[DFT-LDA] SnCl3 [C2/m]: volume = 30.7 Å³/atom
[r²SCAN] WRu3 [P63/mmc]: volume = 14.0 Å³/atom
[rSCAN] ScAgGa2 [P4/mmm]: volume = 17.5 Å³/atom
[PET-OMat-S (machine-learned potential)] TaPt2 [Cmcm] (remark: doubtful): volume = 16.4 Å³/atom; vs observed: volume = 15.90 Å³/atom (diffraction)
[PET-MAD-S 1.6 (machine-learned potential)] Ag3Al5 [Cmm2]: volume = 16.3 Å³/atom
[GGA-PBEsol] Sc3Pt2Sn3 [P-62m]: volume = 19.9 Å³/atom
[GGA-PBEsol] MgZn3Se3Te [P3m1]: volume = 24.7 Å³/atom
[HSE] MgNb2Ni3 [P4/mmm]: volume = 13.8 Å³/atom
[DFT-LDA] MgScIrSn [F-43m]: volume = 16.9 Å³/atom
[PET-OMAD-S (machine-learned potential)] alpha-tin [Fd-3m]: volume = 34.8 Å³/atom; vs observed: volume = 34.19 Å³/atom (diffraction)
[GGA-PBEsol] Lu3ScTe3O4 [Amm2]: volume = 18.5 Å³/atom
[TPSS] CaAgMgSi2 [I-4m2]: volume = 19.9 Å³/atom
[r²SCAN+rVV10] B2 IrAl [Pm-3m], (110) biaxial strain, ε = +1.5%: volume = 13.6 Å³/atom
[r²SCAN] CaMg5Se6 [Cm]: volume = 27.7 Å³/atom
[WC] AlSb [F-43m], +2.4% biaxial strain in the (110) plane: volume = 30.5 Å³/atom; vs observed: unstrained AlSb (F-43m): volume = 28.86 Å³/atom (diffraction)
[r²SCAN] Ti2SiO6 [P-31m]: volume = 9.2 Å³/atom
[r²SCAN+D3(BJ)] argutite (germanium dioxide), uniaxial strain ∥ [110]: +2%: volume = 9.4 Å³/atom; vs observed: unstrained GeO2 (P42/mnm): volume = 9.21 Å³/atom (diffraction)
[r²SCAN] ZnCoB [P4/nmm]: volume = 10.2 Å³/atom
[optB86b-vdW] TaIrAuNi [I-4m2]: volume = 14.8 Å³/atom
[PET-MAD-S 1.6 (machine-learned potential)] Hg2SnGeAsP3 [P1]: volume = 24.6 Å³/atom
[GGA-PBEsol] LaRhF6 [R-3] (remark: doubtful): volume = 17.5 Å³/atom
[r²SCAN] InAlS3 [R3c], -3% uniaxial strain along [0001]: volume = 19.2 Å³/atom
[HISS] In4NAs3 [P3m1], 3 GPa: volume = 23.5 Å³/atom
[DFT-LDA] delafossite PdCoO2 [R-3m], 10 GPa: volume = 9.4 Å³/atom
[GGA-PBEsol] CaSn3PbS5 [Imm2]: volume = 24.0 Å³/atom
[r²SCAN+rVV10] Sr2TeI2 [R-3m]: volume = 41.9 Å³/atom
[r²SCAN] PdPtTe2 [Pmmm]: volume = 26.8 Å³/atom
[r²SCAN] Cs2CaH2F2 [I4/mmm], 1 GPa: volume = 21.8 Å³/atom
[r²SCAN+rVV10] Pb4Sn2SeSTe4 [C2]: volume = 31.2 Å³/atom
[HISS] ζ′-Au5Sn, 20 GPa: volume = 16.3 Å³/atom; vs observed: Au5Sn (R32) at ambient pressure: volume = 17.88 Å³/atom (diffraction)
[HISS] MoNi2 [P6/mmm]: volume = 11.7 Å³/atom
[EAM (force field)] Pt4AgCu5 [Pmmm]: volume = 13.1 Å³/atom